First-principles data

Within vdW-DF-C09, F2 S1 Sr2 in P$\bar{3}$m1 is found to have a lowest zone-center optical phonon frequency (negative if imaginary) of 106.5 cm-1. yttrium aluminum gallium nitride (YAl$_2$GaN$_4$) in Pm was studied in GW (G0W0@PBEsol), where its theoretical band gap equals 3.27 eV. Within MACE-MPA-0 (machine-learned potential), Cd1 O1 S1 Zn1 in P4/nmm (remark: without LO-TO splitting) is found to have a highest phonon wavenumber at q = 0 (without LO–TO splitting) of 510 cm-1. Within DFT-PBEsol, Ge4 S1 Se2 Te1 in P2/m (remark: without LO-TO splitting) is found to have a highest phonon wavenumber at q = 0 (without LO–TO splitting) of 195 cm-1. Within DFT (r2SCAN), Br5 Cl1 Rb2 Te1 in I4 is found to have an ε$_∞$ (isotropic average) of 3.641, a mean long-wavelength refractive index of 1.908 and an extraordinary minus ordinary refractive index of -0.064. zirconium arsenide (Zr$_3$As$_4$) in I$\bar{4}$3d was studied in DFT-PBEsol, where its lowest zone-center optical phonon frequency (negative if imaginary) equals 102.6 cm-1. Within DFT-PBEsol, Cd3MgTe4 in P-4m2 is found to have a ρ of 5.322 g/cm^3, an average nearest-neighbor distance of 2.802 Å, a length of lattice vector a of 4.588 Å, a cell length c of 12.92 Å and a Mg-site bond length averaged over the 4 nearest neighbours of 2.786 Å. Within DFT (r2SCAN), Lu$_2$ZrIn intermetallic in P4/mmm is found to have a volume per atom of 25.4 Å³ per atom. Within hybrid DFT (HSE06), Ti$_2$RhPtGa$_2$ intermetallic in P$\bar{6}$m2 (+2.4% biaxial strain in the (0001) plane, other dimensions held) is found to have a theoretical band gap of 0.00 eV. Within WC, lonsdaleite silicon is found to have a volume per atom of 20.1 Å³ per atom. In experiments on Si (Fd-3m), the volume is 20.02 Å³/atom (diffraction). VFeCoGa in F-43m was studied in DFT (r2SCAN) (remark: doubtful), where its electronic density of states near the Fermi level (within about 0.2 eV) equals 0.621 states/eV per atom, its ⟨v$_F$⟩ equals 2.094 10⁵ m/s, its degree of spin polarisation around E$_F$ equals 56.21 % and its largest on-site spin moment equals 1.142 μB. Within HSE06+BSE, hafnium orthosilicate in I4$_1$/amd is found to have a binding energy of the lowest zero-momentum exciton of 1.181 eV, a lowest optically allowed excitonic transition energy of 6.452 eV and a n$_{BSE}$(589 nm) of 1.928. Within N12, MnRu2Al in R-3m is found to have a volume per atom of 12.8 Å³ per atom. Within hybrid DFT (HSE06), Pt2 S1 Se1 in Fmmm (-2.25% uniaxial strain along [100], other dimensions held) (remark: without LO-TO splitting) is found to have a highest phonon wavenumber at q = 0 (without LO–TO splitting) of 419 cm-1. Within DFT (r2SCAN), calcium zirconium selenide (CaZrSe$_2$) in P6$_3$/mmc is found to have an E$_{form}$ of -1.76 eV atom⁻¹. Within DFT (r2SCAN), cadmium zinc sulfide (CdZn$_2$S$_3$) in I$\bar{4}$m2 (-1.5% biaxial strain in the (001) plane) is found to have an E(ε) − E(0) of 2.649 meV atom⁻¹ and a mean biaxial stress (tension positive) of -1.182 GPa. Cd4 O3 Se1 in Cm was studied in DFT (r2SCAN) (remark: doubtful: the cell and its end members may not have kept one structure), where its energy relative to the composition-weighted average of CdSe and CdO in their P63mc forms equals 78.95 meV atom⁻¹. ZrGaAl$_2$ intermetallic in I4/mmm (at 15 GPa) was studied in DFT (r2SCAN), where its lowest zone-center optical phonon frequency (negative if imaginary) equals 92.22 cm-1. Within DFT (r2SCAN), Ta2PtAl3 in R-3m is found to have a length of lattice vector a of 5.148 Å, a cell length c of 12.11 Å, a ρ of 11.43 g/cm^3 and an average nearest-neighbor distance of 2.645 Å. Cu3Ni in P63/mmc was studied in hybrid DFT (HSE06), where its theoretical band gap equals 0.00 eV. Experiment gives Cu0.75Ni0.25 (alloy, Fm-3m) a band gap of 0 eV (metallic, no gap). B2 calcia was studied in DFT (r2SCAN), where its ρ equals 3.773 g/cm^3, its average nearest-neighbor distance equals 2.521 Å, its length of lattice vector a equals 2.912 Å and its shortest distance between calcium and a neighbouring atom equals 2.521 Å. When CaO (cubic, Fm-3m) is measured, the density is 3.34 g/cm³ (298 K). Within AM05, zinc tungstate in P2/c (-2% uniaxial strain along [010]) is found to have a theoretical band gap of 2.86 eV. lanthanum iron aluminum oxide (La$_2$FeAlO$_6$) in I4/m was studied in HISS (remark: not the ground state; doubtful), where its conduction-band effective mass equals 2.14 m0. MgCuZn$_2$ intermetallic in P4/mmm was studied in hybrid DFT (HSE06) (remark: doubtful: it includes the strain energy of another functional's geometry), where its E$_{form}$ equals -0.07 eV atom⁻¹. Within N12, As1 La2 Te1 in P4/mmm (on the lattice of La2AsSe) is found to have a theoretical band gap of 0.00 eV. S1 Se2 Y2 in C2/m was studied in DFT-PBEsol, where its incompressibility equals 47 GPa. Within DFT-PBEsol, Cd1 Cu2 Se3 Sn1 Te1 in Cm (-1.5% biaxial strain in the (010) plane) (remark: without LO-TO splitting) is found to have a highest phonon wavenumber at q = 0 (without LO–TO splitting) of 222 cm-1. Within hybrid DFT (HSE06), HfRuFe₄ in F-43m is found to have a theoretical band gap of 0.00 eV. rhombohedral nickel trifluoride in R$\bar{3}$c was studied in DFT (r2SCAN) (remark: without LO-TO splitting), where its highest phonon wavenumber at q = 0 (without LO–TO splitting) equals 574 cm-1. MgLaAuZn intermetallic in Imm2 was studied in DFT (r2SCAN), where its length of lattice vector a equals 5.022 Å, its lattice parameter b equals 5.037 Å, its cell length c equals 7.106 Å, its ρ equals 7.863 g/cm^3, its average nearest-neighbor distance equals 3.074 Å and its average nearest-neighbor distance around Au (CN = 8) equals 3.079 Å. Within DFT (r2SCAN), Al4P2AsSb in Amm2 (-0.75% biaxial strain in the (001) plane) is found to have an E(ε) − E(0) of 0.995 meV atom⁻¹ and a mean biaxial stress (tension positive) of -0.922 GPa. Within hybrid DFT (HSE06), Al5 As1 N2 Sb2 in R3m is found to have an electronic density of states near the Fermi level (within about 0.2 eV) of 0.202 states/eV per atom.